Simulation summary

DFT-r2SCAN predicts that Ar (space group Im-3m) (at 2 GPa) (remark: doubtful) has a mh* (harmonic average over directions) of 2.089 m_0.
vdW-DF gives SnS₂ (space group R3̄m, rhombohedral) a theoretical minimum direct energy gap of 1.735 eV. In the lab, SnS2 (P-3m1) shows a smallest direct gap of 2.88 eV (optical measurement).
DFT-PBEsol gives HfTaGaC (space group P3̄m1, trigonal) a theoretical electronic band gap of 0.00 eV.
r2SCAN-L gives Ni₅Cu₃In₄ (space group P3m1, trigonal) an atomic volume of 14.2 Å³/atom.
GW (G₀W₀@PBEsol) predicts that RuO₄ (space group C2/c, monoclinic) (-2% equibiaxial strain in (001)) has a theoretical electronic band gap of 4.63 eV.
DFT-PBEsol predicts that Cs₃Cu₂I (space group P4/mmm, tetragonal) has a GH of 5.70 GPa, a Young's modulus E in the Hill approximation of 14.52 GPa, an elastic stiffness coefficient c11 of 20.98 GPa, an elastic stiffness coefficient c12 of 8.66 GPa, an elastic stiffness coefficient c13 of 2.72 GPa and an elastic stiffness coefficient c33 of 25.97 GPa.
r2SCAN+SOC gives TiMoSi₂C₄ (space group P3m1, trigonal) a formation energy per atom of 0.01 eV atom⁻¹.
PET-OMAD-S (machine-learned potential) predicts that LaMg₅ (space group F4̄3m, cubic) has a bulk modulus B of 33 GPa.
GW (G₀W₀@r2SCAN) gives Cd₆S₅Te (space group R3, rhombohedral) (ε_[11̄00] = +0.5%, uniaxial) a theoretical minimum direct energy gap of 1.879 eV.
r2SCAN+D3(BJ)-ATM predicts that C₄HN₅ (space group P2₁/c, monoclinic) has a mh* (harmonic average over directions) of 5.460 m_0.
DFT-r2SCAN predicts that Zr₄NiGaN₂ (space group P6̄m2, hexagonal) (+1.5% equibiaxial strain in (0001)) has an εzz (z normal to the (0001) plane) of -1.583 %.
PET-OMat-S (machine-learned potential) predicts that In₂AsAl₂P₅ (space group I4̄m2, tetragonal) has a formation energy per atom of -0.22 eV atom⁻¹.